{"compound": "cubic cobalt", "space_group": "Fm-3m, #225", "method": "LAK", "calculated band gap [eV]": 0.0, "observed": "band gap 0 eV (A1, metallic, no gap)"}
{"compound": "(11-20)-oriented hexagonal Ba2AgAuBi2 surface", "space_group": "P-6m2, #187", "system": "7.5 Å film", "method": "PBEsol", "calculated band gap [eV]": 0.0}
{"compound": "tetragonal Mg2SnZnO4", "space_group": "P4/mmm, #123", "method": "PBE", "calculated band gap [eV]": 0.0}
{"compound": "tetragonal ordered Sn0.5Si0.5C", "space_group": "P-4m2, #115", "method": "PBE0", "calculated band gap [eV]": 2.6}
{"compound": "(11-20)-oriented trigonal Si2CGe surface", "space_group": "P3m1, #156", "system": "6.8 Å film", "method": "r²SCAN", "calculated band gap [eV]": 0.3}
{"compound": "(11-20)-oriented trigonal TiMoN2 surface", "space_group": "P-3m1, #164", "system": "9.9 Å film", "method": "PBE", "calculated band gap [eV]": 0.0}
{"compound": "alpha-SnSe", "space_group": "Pnma", "system": "sheet, 2 layers", "method": "HSEsol", "calculated band gap [eV]": 1.2, "observed": "SnSe (alpha phase, Pnma): band gap 1.4 eV (few layers, film, 6 layers, 4.2 K, scanning tunneling spectroscopy)"}
{"compound": "Hf2Sn2S5Se3", "space_group": "Pm", "method": "HSE06", "calculated band gap [eV]": 0.4}
{"compound": "orthorhombic ordered Hf0.25Zr0.25Ti0.5O2", "space_group": "C222, #21", "method": "PBEsol", "calculated band gap [eV]": 2.2}
{"compound": "AlBP2", "space_group": "C2/m", "system": "(100) surface, 11.8 Å film", "method": "r²SCAN", "calculated band gap [eV]": 0.0}
{"compound": "3R-WS2", "space_group": "R3m", "system": "sheet, 1 layer", "method": "LDA", "calculated band gap [eV]": 1.9, "observed": "WS2 (R3m): optical gap 2.02 eV (film, 1 layer, photoluminescence band centre)"}
{"compound": "Zr3CN2", "space_group": "Fmmm", "method": "WC", "calculated band gap [eV]": 0.0}
{"compound": "(001)-oriented monoclinic TaW2Mo surface", "space_group": "C2/c, #15", "system": "4.5 Å film", "method": "WC", "calculated band gap [eV]": 0.0}
{"compound": "monoclinic ordered In0.75Ga0.25Se0.75S0.25", "space_group": "Cm, #8", "system": "sheet, 1 layer", "method": "PBE+D3(BJ)", "calculated band gap [eV]": 1.7}
{"compound": "rhombohedral ordered In0.5Ga0.5Se", "space_group": "R3m, #160", "method": "HSE06@PBE", "remark": "doubtful: the step to a band edge, which was taken from another method's bands, may not hold here", "calculated band gap [eV]": 0.7}
{"compound": "GeC", "space_group": "P-6m2", "method": "HSE06@PBE", "calculated band gap [eV]": 2.1}
{"compound": "Bi2SSeTe", "space_group": "R3m", "system": "sheet, 1 layer", "method": "HSE06@PBE", "calculated band gap [eV]": 1.6}
{"compound": "orthorhombic Mo3CoB3", "space_group": "Cmcm, #63", "method": "PW91", "calculated band gap [eV]": 0.0}
{"compound": "(11-20)-oriented rhombohedral Ta2BP surface", "space_group": "R-3m, #166", "system": "6.7 Å film", "method": "r²SCAN", "calculated band gap [eV]": 0.0}
{"compound": "(010)-oriented orthorhombic ZrTi2N3 surface", "space_group": "Immm, #71", "system": "4.4 Å film", "method": "PBE", "calculated band gap [eV]": 0.0}
{"compound": "(101)-oriented tetragonal Zr2Al surface", "space_group": "I4/mcm, #140", "system": "16.9 Å film", "method": "LDA", "calculated band gap [eV]": 0.0, "observed": "bulk Zr2Al (phase not stated): band gap 0 eV (metallic, no gap)"}
{"compound": "GaSb", "space_group": "I-4m2", "system": "(100) surface, 10.9 Å film", "method": "r2SCAN+D3(BJ)", "calculated band gap [eV]": 0.0, "observed": "bulk GaSb (sphalerite, F-43m): band gap 0.72 eV (at Γ)"}
{"compound": "TiVS2", "system": "(010) film, about 12 Å thick (on the ordered crystal's own axes)", "method": "PBE", "calculated band gap [eV]": 0.0}
{"compound": "monoclinic SnSSe", "space_group": "Cm, #8", "method": "PBEsol+D3(BJ)", "calculated band gap [eV]": 0.7, "observed": "SnSSe (alloy, P-3m1): band gap 1.59 eV (nanostructure, diffuse reflectance)"}
{"compound": "K2TiF6", "space_group": "P-3m1", "system": "(10-10) surface, 19.8 Å film", "method": "r²SCAN", "calculated band gap [eV]": 5.4}
{"compound": "Na3AgC2O6", "space_group": "P-6m2", "method": "HSE03", "calculated band gap [eV]": 3.1}
{"compound": "(11-20)-oriented rhombohedral LuScNi2Sb2 surface", "space_group": "R3m, #160", "system": "8.6 Å film", "method": "PBEsol", "remark": "doubtful: the gap is so narrow that the bands may be crossed or inverted", "calculated band gap [eV]": 0.1}
{"compound": "(010)-oriented orthorhombic MoAl2 surface", "space_group": "Cmmm, #65", "system": "6.1 Å film", "method": "r²SCAN", "calculated band gap [eV]": 0.0, "observed": "bulk MoAl2 (phase not stated): band gap 0 eV (metallic, no gap)"}
{"compound": "monoclinic Hf3Zr2TiN6", "space_group": "C2/m, #12", "method": "PBE", "calculated band gap [eV]": 0.0}
{"compound": "(11-20)-oriented rhombohedral PbSnSeTe surface", "space_group": "R3m, #160", "system": "8.8 Å film", "method": "PBEsol", "calculated band gap [eV]": 0.7}
{"compound": "perovskite YTiO3", "space_group": "Pnma", "method": "PBEsol", "calculated band gap [eV]": 0.0, "observed": "band gap 1.0 eV (perovskite, Mott insulator)"}
{"compound": "monoclinic CdZn2SSe2", "space_group": "Cm, #8", "method": "HSE06+D3(BJ)", "calculated band gap [eV]": 2.0}